| compound | space group | method | result | observed |
|---|---|---|---|---|
| Fe2Rh2O5F3 | Amm2 | r²SCAN+U | formation enthalpy -1.56 eV per atom | - |
| mercury tungstate | C2/c | hybrid DFT (HSE06) | cell volume per atom 14.0 Å³ per atom | volume = 13.47 Å³/atom (295 K, diffraction) |